Simulation summary

formula, space group, case, method, remark, result, experimental value
SiGe, "R-3m, no. 166", uniaxially strained by +1% along [11-20], PET-MAD-S 1.6 (machine-learned potential), -, energy difference ΔE with respect to the unstrained lattice 0.803 meV per atom; uniaxial stress (tension positive) 1.202 GPa, -
Ti2Au3In3, Amm2, on the lattice of Hf2Au3In3, DFT (PBEsol), -, average nearest-neighbor distance ⟨d_NN⟩ 2.878 Å; average nearest-neighbor distance at the 12-coordinate Ti site 3.008 Å, -
Mg2SSe, P63mc, -, DFT (PBEsol), without LO-TO splitting, highest optical phonon frequency at Γ 383 cm⁻¹, -
Ga3V3N8, "P-6, no. 174", uniaxially strained by +0.8% along [11-20], DFT (PBEsol), doubtful: the gap is so narrow that the bands may be crossed or inverted, computed band gap E_g 0.0 eV, -
Ba2TiSnO6, "P4/mmm, no. 123", uniaxially strained by +2% along [001], r2SCAN meta-GGA, -, m_e* 0.39 m_0, -
LaIn6, "P4/nbm, no. 125", -, MACE-MPA-0 (machine-learned potential), -, bulk modulus B 46 GPa, -
W3MoS8, "P-6m2, no. 187", +3% (0001) biaxial strain, PBE+D3(BJ), -, computed minimum vertical band gap 1.179 eV, "Mo0.25W0.75S2 (alloy, P63/mmc): optical gap 1.9 eV (1 layer, reflectance contrast at room temperature)"
TiGeO4, "P-421m, no. 113", -, AM05, -, formation energy -2.4 eV atom⁻¹, -
Ba3Ti2SnO9, "P4/mmm, no. 123", +2.4% (100) biaxial strain, DFT (PBE), -, energy difference ΔE with respect to the unstrained lattice 12.91 meV per atom; average in-plane stress (tensile positive) 6.334 GPa, -
SnHfSi2O8, "Imm2, no. 44", +1.6% (001) biaxial strain, PET-OMAD-S (machine-learned potential), -, energy difference ΔE with respect to the unstrained lattice 5.314 meV per atom; average in-plane stress (tensile positive) 5.112 GPa, -
In2Ga3P4As, Imm2, -0.8% biaxial strain in the (010) plane, DFT (PBE), -, average volume per atom 23 A^3/atom, -
Cu3Al4, "C2/m, no. 12", -, DFT (PBE), -, mean density of states in a window of roughly ±0.2 eV centred on E_F 0.311 states/eV per atom, -
tetragonal PbTiO3, P4mm, +0.8% biaxial strain in the (110) plane, mBJ, -, orientationally averaged effective hole mass (harmonic average) 0.595 m_0, -
vanadium sesquioxide, "R-3m, no. 166", +0.8% (0001) biaxial strain, DFT (PBEsol), -, strain perpendicular to the (0001) plane -1.887 %, -
Ti2CoCu, P4/mmm, +2% uniaxial strain along [100], PET-OMat-S (machine-learned potential), -, average volume per atom 14 A^3/atom, -
Dy5Ni2Bi, "I4/mcm, no. 140", -, DFT (PBE), -, formation energy -0.5 eV atom⁻¹, -